First-principles data

Compound & Space group & System & Theory & Remark & Result & experiment \\
\hline
chalcopyrite InCuS$_{2}$ & I$\bar{4}$2d & - & DFT (r2SCAN) & - & lattice constant a 5.521 angstrom; lattice constant c 11.13 angstrom & a = 5.51, c = 11.06 Å (experimental value quoted from Hahn et al.) \\
Al$_{3}$InPSb$_{3}$ & Pmm2 & $\mathrm{V_{Sb}}^{0}$ defect (site 2 of 3), 32-atom host supercell & DFT (PBEsol) & - & net spin magnetisation per cell 0.926 μ_B; largest local spin magnetic moment μ$_{spin}$ 0.042 μ_B & - \\
SnNi$_{2}$Zr(11$\bar{2}$0) surface & P6$_{3}$/mmc & d$_{slab}$ = 10.6 Å & hybrid DFT (HSE06) & doubtful: it includes the strain energy of another functional's geometry & surface energy γ 1.85 J m-2 & - \\
LuH2Br & - & neutral Lu vacancy in a sheet, 32-atom cell, from the pure elements & DFT (PBEsol) & - & formation energy 6.15 eV & - \\
Cu$_{2}$Mg$_{2}$Au$_{3}$ & I4mm & - & DFT (PBEsol) & doubtful: the cell and its end members may not have kept one structure & formation energy referenced to the I4/mmm phases of Au$_{3}$Mg$_{4}$ and Au$_{3}$Cu$_{4}$ -27.62 meV atom⁻¹ & - \\
Cs4Sb2O5 & Cm & - & optB88-vdW & doubtful & reciprocal of the direction-averaged inverse hole effective mass 2.736 m_e & - \\
ZrTaC2 & C2/m & neutral Ta vacancy, 32-atom cell, from the pure elements & PET-OMat-S (machine-learned potential) & - & formation energy 5.82 eV & - \\
HgCu$_{2}$GeS$_{3}$Te & Cm & - & hybrid DFT (HSE06) & - & effective mass of electrons 0.12 m_e & - \\
Al$_{2}$Ga$_{5}$As$_{2}$Sb$_{5}$ & P1 & - & DFT (LDA) & - & computed energy gap between occupied and unoccupied states 0.000 eV & - \\
Al$_{4}$InAu$_{3}$Ca$_{2}$ & P$\bar{4}$m2 & $\mathrm{Cd_{In}}$ defect, 1 out of 4 & DFT (PBEsol) & - & near-Fermi-level density of states (DOS, window half-width ≈ 0.4 eV) 0.417 states/eV per atom & - \\
MnCu$_{2}$SbS$_{4}$ & I$\bar{4}$2m & $\mathrm{V_{Mn}}^{0}$ defect, 32-atom host supercell & DFT (PBEsol) & - & near-Fermi-level density of states (DOS, window half-width ≈ 0.4 eV) 0.321 states/eV per atom; spin polarization near the Fermi level 38.03 %; net spin magnetisation per cell 9.356 μ_B; largest local spin magnetic moment μ$_{spin}$ 3.971 μ_B & - \\
Ag$_{3}$K$_{2}$RbC$_{6}$ & C2/m & - & MACE-MPA-0 (machine-learned potential) & - & Hill shear modulus 18.18 GPa; VRH Young's modulus 46.71 GPa; frequency of the highest optical mode at Γ in the computed cell 1925 1/cm; formation energy referenced to the P4/mmm phases of KAgC$_{2}$ and RbAgC$_{2}$ 2.308 meV atom⁻¹; Poisson's ratio ν$_{H}$ in the Hill approximation 0.285; longitudinal sound velocity v$_{l}$ (polycrystalline) 4.479 km s⁻¹ & - \\
Ga$_{2}$SiTe & I$\bar{4}$2d & - & hybrid DFT (HSE06) & - & single-crystal elastic constant C44 43.94 GPa; Poisson's ratio ν$_{H}$ in the Hill approximation 0.243; longitudinal sound velocity v$_{l}$ (polycrystalline) 4.696 km s⁻¹; isotropic aggregate V$_{S}$ 2.737 km s⁻¹; Debye temperature from elastic constants 305.4 K & - \\
Ni$_{3}$Fe$_{7}$(100) surface & C2/m & d$_{slab}$ = 18.8 Å & DFT (r2SCAN) & - & near-Fermi-level density of states (DOS, window half-width ≈ 0.2 eV) 0.822 states/eV per atom; spin polarization near the Fermi level -67.95 %; largest local spin magnetic moment μ$_{spin}$ 3.110 μ_B & - \\
Fe2P & Pnma & (001) surface, 12.9 Å film & PBEsol+DMFT & - & computed E$_{gap}$ 0.00 eV & bulk Fe2P (P-62m): band gap 0 eV (metallic, no gap) \\
Ru5Ir & P-62m & (10-10) surface, 12.1 Å film & r2SCAN+SOC & - & near-Fermi-level density of states (DOS, window half-width ≈ 0.2 eV) 1.268 states/eV per atom & - \\